Computed values

* Ge3Si3N8 (P-6), -3% [11-20] uniaxial strain: HSE06@PBE calculated minimum direct band gap 4.846 eV
* MgZnO2 (P3m1), +1.6% biaxial strain in the (0001) plane: DFT (PBE) mean atomic volume 12.5 Å³ per atom
* HgK2O2 (I4/mmm), -0.5% [110] uniaxial strain: PBE+SOC energy difference ΔE with respect to the unstrained lattice 0.103 meV atom⁻¹, uniaxial tensile stress (negative in compression) -0.309 GPa
* hexagonal close-packed Rh, -1% [0001] uniaxial strain: DFT (r2SCAN) mean atomic volume 13.8 Å³ per atom; vs observed: unstrained Rh (Fm-3m): volume 13.75 Å³/atom (diffraction)
* Ca2SbNbO6 (P4/mmm): DFT (PBE) formation energy -2.25 eV/atom
* anti-CdCl2-type Cs2O (R-3m): revPBE+D3(BJ) mean atomic volume 33.9 Å³ per atom; vs observed: volume 33.10 Å³/atom (diffraction)
* AlCo2Ta (P4/mmm): SevenNet-0 (machine-learned potential) single-crystal elastic constant C44 40.35 GPa, ν (Hill average) 0.407, longitudinal wave velocity of the polycrystalline aggregate 4.761 km/s, aggregate shear-wave velocity V_S 1.883 km/s, Debye characteristic temperature from elastic data 270.0 K
* NiCoCaP2 (I-4m2), +3.6% [001] uniaxial strain: optB86b-vdW DOS within ~0.2 eV of E_F 0.722 states/eV per atom, spin polarization near the Fermi level -30.94 %, largest local magnetic moment (spin contribution) 0.602 μB
* MoW3S8 (P-6m2), -1.5% equibiaxial strain in (0001): GFN1-xTB (tight binding) energy difference ΔE with respect to the unstrained lattice 5.594 meV atom⁻¹, average in-plane normal stress (+ tensile, − compressive) -3.589 GPa
* Ag2CuSn (P3m1), at 10 GPa: DFT (PBEsol) mean Fermi speed 9.513 10⁵ m/s
* TaNb3O8 (C2/m), +2% uniaxial strain along [100], other dimensions held: MACE-MPA-0 (machine-learned potential) energy difference ΔE with respect to the unstrained lattice 4.442 meV atom⁻¹, uniaxial tensile stress (negative in compression) 5.790 GPa
* Sb2Se3 (Pnma): PBE+D3(BJ) unit-cell edge length a 11.68 angstrom, lattice parameter b 3.989 angstrom, c 11.31 angstrom, ρ_calc 6.056 g cm⁻³, mean distance to the closest neighbouring atom 2.692 angstrom, shortest center-to-vertex distance in the Se coordination polyhedron 2.641 angstrom; vs observed: a = 11.775, b = 3.975, c = 11.626 Å (orthorhombic, 300 K, Pnma setting, powder XRD, on the paper's own axes), density 5.81 g/cm³ (orthorhombic)